Simulation summary

1. β-NaFeO2-type GaLiSe$_2$: PBEsol formation energy -0.9 eV/atom
2. Cr (space group Im-3m): vdW-DF3-opt2 shear modulus of a randomly oriented polycrystal 130 GPa, polycrystalline Young's modulus E 327 GPa, Poisson coefficient ν in the isotropic approximation 0.254, elastic stiffness c11 481 GPa, elastic stiffness c12 91.8 GPa, elastic stiffness c13 91.8 GPa [experimental value: shear modulus = 115 GPa (handbook value), Young's modulus = 279 GPa (293 K), Poisson's ratio = 0.21 (bcc), C11 = 350 GPa (bcc, single crystal, 298 K), C12 = 67.8 GPa (bcc, single crystal, 298 K)]
3. rhombohedral Cr$_2$Ba$_3$O$_8$ (space group #166): BLYP average volume per atom 17 Å³/atom [experimental value: volume = 15.74 Å³/atom (diffraction)]
4. half-Heusler SnIrMn: r²SCAN spin contribution to the Mn magnetic moment 3.92 Bohr magnetons
5. PrNi5 (space group P6/mmm): revPBE+D3 average volume per atom 14 Å³/atom [experimental value: volume = 14.12 Å³/atom (diffraction)]
6. C15 Al$_2$Gd: revPBE+D3 net magnetization 2.5 Bohr magnetons per atom [experimental value: saturation moment per atom = 2.3 μB (MgCu2 type (C15), 0 K)]
7. alpha-WB (space group I41/amd): revPBE+D3 cell parameter a 3.106 Å, c-axis length 16.798 Å [experimental value: a = 3.115, c = 16.93 Å (α, MoB type)]
8. cubic Laves phase Fe$_2$Gd: PBE formation energy -0.1 eV/atom [experimental value: formation enthalpy = -34.79 kJ/mol (298 K, solution calorimetry in molten Al)]
9. orthorhombic CuGeO$_3$, at the r2SCAN+rVV10 geometry: HSE06 (remark: on the structure from r²SCAN+rVV10, of the electrons alone, at long wavelengths) refractive index n 1.87, n$_{max}$ − n$_{min}$ 0.149
10. C15 Cr$_2$Nb (space group #227): HSE06+D3 formation energy 0.6 eV/atom [experimental value: formation enthalpy = -5 kcal/mol, or -0.0723 eV/atom (298 K)]
11. orthorhombic Mg$_{10}$Si$_3$O$_{18}$H$_4$ (space group #34): r2SCAN+rVV10 formation energy -2.8 eV/atom [experimental value: Mg10Si3O18H4 (superhydrous B, Pnnm): formation enthalpy = -9328 kJ/mol, or -2.762 eV/atom (298 K, drop-solution calorimetry)]
12. cubic spinel Cr$_2$CdO$_4$: MS2 cell parameter a 8.602 Å [experimental value: a = 8.596 Å (cubic spinel, powder, 300 K, X-ray diffraction)]